Calculated properties

Task: estimate the PBE result for Fe1 La1 Mn1 (space group Imma).
Answer: mean atomic volume 17.7 Å3/atom

Q: What does PBE give for ordered Ga0.5Al0.5As (space group Pmn21)?
A: The mean atomic volume is 23.6 Å3/atom.

Q: What does Tersoff (force field) give for 19H-SiC ([0001] axis strained uniaxially by +4.5%)?
A: The mean atomic volume is 10.5 Å3/atom.
Measurements on unstrained SiC (P3m1) find a volume of 10.34 Å³/atom (diffraction).

Q: What does PET-MAD-S 1.6 (machine-learned potential) give for Al1 Ga2 N3 (space group P3m1)?
A: The mean atomic volume is 11.1 Å3/atom.

Task: estimate the SevenNet-l3i5 (machine-learned potential) result for Al8 Cu2 Pt1 Ru1 (space group C2) (+0.5% biaxial strain parallel to (001)).
Answer: mean atomic volume 15.5 Å3/atom

Q: What does PBE give for ordered Cd0.5Zn0.5Se (space group P3m1)?
A: The mean atomic volume is 26.7 Å3/atom.

Q: What does SevenNet-0 (machine-learned potential) give for Fe1 Mn1 Ni5 Pt1 (space group Immm)?
A: The mean atomic volume is 11.9 Å3/atom.

Task: estimate the r2SCAN result for As1 Ba3 N1 (space group Pm-3m) ([111] axis strained uniaxially by +1%) (remark: doubtful: two programs disagree under PBEsol).
Answer: mean atomic volume 31.9 Å3/atom

Task: estimate the PBEsol result for D022 VPt3.
Answer: mean atomic volume 14.4 Å3/atom
Measurements on it find a volume of 14.58 Å³/atom (diffraction).

Task: estimate the SevenNet-0 (machine-learned potential) result for BaZnNF (space group P4/nmm).
Answer: mean atomic volume 16.8 Å3/atom

Task: estimate the PET-OMat-S (machine-learned potential) result for Cd3 Mg3 S5 Te1 (space group P3m1).
Answer: mean atomic volume 26.1 Å3/atom

Q: What does PBEsol give for Al2 O3 (space group R-3) (-1.5% biaxial strain parallel to (0001))?
A: The mean atomic volume is 8.9 Å3/atom.
Experimentally, unstrained Al2 O3 (R-3c) has a volume of 8.48 Å³/atom (diffraction).

Q: What does PET-OMat-S (machine-learned potential) give for Mo1 N2 V1 (space group P-6m2)?
A: The mean atomic volume is 9.5 Å3/atom.

Task: estimate the PBE+U result for Ag1 F4 Fe1 Li1 (space group Pc).
Answer: mean atomic volume 12.8 Å3/atom

Q: What does MACE-MPA-0 (machine-learned potential) give for N5 W3 Zr2 (space group R-3m) (external pressure of 20 GPa) (remark: doubtful: it relaxed to a cell whose proportions differ from the given one's by over 8%)?
A: The mean atomic volume is 10.4 Å3/atom.

Q: What does LDA give for TaGaF5 (space group Immm) (remark: doubtful: it relaxed to a cell whose proportions differ from the given one's by over 8%)?
A: The mean atomic volume is 16.8 Å3/atom.

Task: estimate the LDA result for hexagonal Na3Sb (space group P63/mmc).
Answer: mean atomic volume 27.2 Å3/atom
In the lab, it shows a volume of 29.48 Å³/atom (diffraction).

Q: What does PBEsol give for ordered Hf0.5Ti0.5O2 (space group Pmn21) ([010] axis strained uniaxially by -1.5%)?
A: The mean atomic volume is 18.5 Å3/atom.

Q: What does PBEsol give for Bi1 O6 Sr2 Ta1 (space group Pmm2)?
A: The mean atomic volume is 16.7 Å3/atom.

Q: What does SevenNet-l3i5 (machine-learned potential) give for Bi2RuFeO6 (space group R3) (-1.5% uniaxial strain along [0001])?
A: The mean atomic volume is 12.7 Å3/atom.

Q: What does PET-MAD-S 1.6 (machine-learned potential) give for Au4 F1 N1 (space group I-4m2)?
A: The mean atomic volume is 17.0 Å3/atom.

Q: What does PBEsol give for Pb2SnTiO6 (space group R3m)?
A: The mean atomic volume is 13.0 Å3/atom.

Q: What does PBE give for ordered Ge0.5Si0.5O2 (space group Cmmm) (-0.75% biaxial strain parallel to (001))?
A: The mean atomic volume is 8.8 Å3/atom.

Task: estimate the PBE result for Al2 Ni1 Rh1 (space group P4/mmm) (external pressure of 1.5 GPa).
Answer: mean atomic volume 12.7 Å3/atom

Task: estimate the PBE result for Ba1 I2 (space group Pnma).
Answer: mean atomic volume 45.3 Å3/atom
In experiments on Ba1 I2 (Pnma), the volume is 42.18 Å³/atom (diffraction).

Q: What does CHGNet 0.3.0 (machine-learned potential) give for cubic perovskite LaAlO3 (+0.8% biaxial strain parallel to (001))?
A: The mean atomic volume is 11.2 Å3/atom.
As measured, unstrained LaAlO3 (Pm-3m) has a volume of 11.08 Å³/atom (diffraction).

Q: What does PBE give for HfZrTi2W8 (space group P3m1) (+1.2% biaxial strain in the (0001) plane)?
A: The mean atomic volume is 18.2 Å3/atom.

Task: estimate the PET-OMat-S (machine-learned potential) result for hexagonal diamond Sn.
Answer: mean atomic volume 36.8 Å3/atom
In the lab, Sn (I41/amd) shows a volume of 27.06 Å³/atom (298 K, diffraction).

Q: What does SevenNet-0 (machine-learned potential) give for ordered Sc0.5In0.5N (space group R-3m)?
A: The mean atomic volume is 12.2 Å3/atom.

Task: estimate the PET-OMat-S (machine-learned potential) result for Ge4 Nb1 Si4 Ti3 (space group C2).
Answer: mean atomic volume 15.3 Å3/atom

Task: estimate the PBEsol result for Pd2 Sn1 (space group P63/mmc) (external pressure of 10 GPa).
Answer: mean atomic volume 15.6 Å3/atom

Task: estimate the PBE result for ordered In0.5Ga1.5O3 (space group Cm) (+1% biaxial strain parallel to (001)).
Answer: mean atomic volume 12.1 Å3/atom